## BaCaMnO4 (barium calcium manganese oxide) [#107]
PBEsol results
average volume per atom: 13 Å3/atom

## ZnTe (zinc telluride) [#181]
GLLB-SC results
reciprocal of the direction-averaged inverse hole effective mass: 0.120 m0
experiment: ZnTe (F-43m): hole mass 0.6 m_e (300 K)

## γ-GaSe [#160]
rev-vdW-DF2 results
average volume per atom: 25 Å3/atom
experiment: GaSe (P63/mmc): volume 24.13 Å³/atom (diffraction)

## Cu2Ba2PSbF2 [#99], fixed Ba2Cu2AsSbF2 cell
HSE06 results
calculated VBM–CBM gap: 0.0 eV

## SrGeCl6 [#166]
SCAN results
calculated minimum direct band gap: 2.086 eV

## Ti3Co2Cu2 [I4/mmm], at 3 GPa
EAM (force field) results
average volume per atom: 14 Å3/atom

## CdSiF6 [R-3]
r2SCAN results
remark: doubtful
reciprocal of the direction-averaged inverse hole effective mass: 2.640 m0

## FeSi-type CoGe, -3.6% equibiaxial strain in (001)
vdW-DF2 results
average volume per atom: 14 Å3/atom

## intermetallic TiCr5Ga2 [#115], +3% [100] uniaxial strain, lateral dimensions fixed
MS-PBEl results
electronic density of states near the Fermi level (within about 0.2 eV): 0.681 states/eV per atom

## Ag3In [I4/mmm], -1.6% uniaxial strain along [001]
LDA results
electronic density of states near the Fermi level (within about 0.2 eV): 0.287 states/eV per atom
mean carrier speed at the Fermi energy: 13.00 10⁵ m/s

## Ta3MoO8 [I4/mmm]
PBEsol results
magnetization M: 0.3 μ_B/atom

## intermetallic EuHg2 [#191]
MACE-MPA-0 (machine-learned potential) results
bulk modulus B0: 36 GPa